Calculated properties

compound & symmetry & method & result & measured \\
\hline
BeCo$_2$S$_4$ & Fd$\bar{3}$m, cubic & DFT (PBE) & ρ 4.16 g/cm^3; decomposition energy (negative if stable) 56 meV atom⁻¹; cohesive energy of the solid 4.27 eV per atom & - \\
SiHF$_3$ & R3m, rhombohedral & r2SCAN+D4 & lattice energy 36.3 kJ mol⁻¹; non-dispersion-corrected lattice energy 21.1 kJ mol⁻¹ & - \\
LiNi$_2$F$_6$ & R3, rhombohedral & r2SCAN+U & ρ 4.13 g/cm^3; decomposition energy (negative if stable) 46 meV atom⁻¹; DOS at E$_F$ 0.17 per eV per atom & - \\
RbLiSiF6 & P312 & r2SCAN meta-GGA & ΔH$_f$ -3.39 eV per atom & - \\
Rb2MnCl5 & P4/mmm & r2SCAN+U & calculated min. direct gap 1.22 eV & - \\
Na2C2 & I4/mmm & r2SCAN meta-GGA & cell volume per atom 19.0 Å^3/atom & Na2C2 (I41/acd): volume = 18.01 Å³/atom (diffraction) \\
cubic Laves phase EuAl$_2$ & - & r2SCAN meta-GGA & rigidity modulus 48 GPa; E 114 GPa & - \\
BaSeO3 & P213 & DFT (PBE) & ρ 4.38 g/cm^3; cohesive energy of the solid 4.63 eV per atom & - \\